DFT results

Formula  Space group  Case  Method  Remark  Result  measured
TlDyI₃Br  No. 7  -  r2SCAN+rVV10  -  modulus of rigidity (G) 5.3 GPa; Young's modulus (Y) 14.4 GPa  -
TlCuSe4  P212121  -  r2SCAN+rVV10  with spin-orbit coupling  energy relative to competing phases 45 meV atom⁻¹  -
Rb₂BeSnTe₄  No. 15  -  r2SCAN+rVV10  -  ρ 4.60 g/cc; energy relative to competing phases 23 meV atom⁻¹; E_coh per atom 3.11 eV atom⁻¹  -
Os8Al4Ge3Si6  Cc  -  DFT-PBEsol  -  compression modulus 219 GPa  -
BiVO₄  No. 60  temperature: 300  Boltzmann equation in PET-MAD, on a structure that the potential relaxed and DFT didn't  -  orientationally averaged κ_ph at T = 300 K from the BTE with MLIP force constants 1.40 W/m-K; lattice thermal conductivity (LTC) along the highest-LTC direction, MLFF-based BTE, 300 K 1.73 W/m-K; min. principal κ_L (300 K, BTE, MLIP) 0.89 W/m-K; ratio of maximum to minimum directional lattice thermal conductivity at 300 K from the Boltzmann transport equation with a machine learning interatomic potential 1.94; orientation-averaged phonon thermal conductivity at 300 K excluding phonon-isotope scattering (BTE with MLIP force constants) 1.40 W/m-K; mean relative phonon linewidth at 300 K (BTE, machine-learning potential) 5.49 %  BiVO4 (C2/c): thermal conductivity 1.74 W/(m K) (polycrystal, 96% dense, 295 K, laser flash diffusivity with DSC heat capacity)
PtTe  No. 194  -  r2SCAN+rVV10  -  modulus of rigidity (G) 15 GPa; Young's modulus (Y) 44 GPa  -
magnetite (Fe3O4)  Fd-3m  -  DFT (r2SCAN)  -  largest atomic magnetic moment 3.62 μ_B; magnetic polarization J 0.64 T; abs((N_↑ − N_↓)/(N_↑ + N_↓)) at E_F 100 %; lowest energy among non-FM spin configurations, referenced to FM -241 meV per magnetic atom  ordered moment 3.82 μB (single crystal, for Fe, 298 K, A (tetrahedral) site, 1.2% Ti, room temperature uncertain), saturation magnetisation 0.6 T (spinel, 298 K)
PbZrO3  Pbam  -  DFT (r2SCAN)  -  modulus of rigidity (G) 69 GPa; Young's modulus (Y) 176 GPa  -
MgTi₂N₃  No. 164  -  DFT (r2SCAN)  -  ρ 4.65 g/cc; energy relative to competing phases -1 meV atom⁻¹; E_coh per atom 5.94 eV atom⁻¹; D(E_F) 0.25 per eV per atom  -
LiGa₂  No. 65  -  DFT (r2SCAN)  -  V/N 15.9 Å³/atom  -
alpha-quartz GeO₂  -  -  hybrid DFT (HSE06)  -  calculated minimum vertical gap between the valence and conduction bands 5.53 eV  band gap 6.6 eV (hexagonal, quartz type)
Lu4In2O9  C2/c  -  hybrid DFT (HSE06)  -  calculated minimum vertical gap between the valence and conduction bands 3.71 eV; ρ 8.62 g/cc; energy relative to competing phases 77 meV atom⁻¹  -
CsVWO₆  No. 9  -  HSEsol  -  magnetic moment per atom 0.00 μB per atom  -
LaMg₁₂  No. 139  -  r2SCAN with the coupling to phonons  -  electronic specific heat coefficient γ calculated with r2SCAN 12.22 mJ/(mol K²)  -
Sr₃MoO₆  No. 14  -  DFT (r2SCAN)  -  modulus of rigidity (G) 52 GPa; Young's modulus (Y) 136 GPa  -
Sc₄HfP₅  No. 194  (101̄7)-oriented surface  DFT (r2SCAN)  -  surface formation energy 1.45 J/m^2  -
NaNO  No. 14  -  r2SCAN+rVV10  -  magnetic moment per atom 0.00 μB per atom  -
Cs₂AgTaTe₄  No. 2  -  hybrid DFT (HSE06)  -  calculated bandgap energy 1.89 eV  -
BaSrMgIrO₆  No. 216  -  hybrid DFT (HSE06)  -  calculated minimum vertical gap between the valence and conduction bands 1.71 eV  -
MgAl₂SiF₁₂  No. 148  temperature: 300  DFT (r2SCAN)  -  phonon thermal conductivity along the c axis at 300 K from r2SCAN Boltzmann transport calculations 6.57 W/m-K  -
TmBO₃  No. 190  -  PBE0  4f moments left out  magnetic moment per atom 0.00 μB per atom  -
hcp Al  P63/mmc  -  DFT (r2SCAN)  -  E_f 0.04 eV atom⁻¹  -
L21 Fe₂TaAl  -  temperature: 300, bands: hse06, carriers: electrons, doping: 19  strained cells' levels (r2SCAN, without spin-orbit coupling)  -  electron deformation potential 1.7 eV  -
Li₂Nb₃O₆  No. 193  spin-orbit: if heavy  DFT (r2SCAN)  -  ω_log (r2SCAN, with any SOC correction) 24.0 meV; clean-limit London penetration depth (r2SCAN, with any spin-orbit correction) 110 nm; clean-limit coherence length (r2SCAN, with any SOC correction) 31 nm; relative spread of the superconducting gap over the Fermi surface (r2SCAN, with any SOC correction) 34 %; electron–phonon coupling constant times mean square phonon energy (r2SCAN, including any spin–orbit correction) 718 meV²  -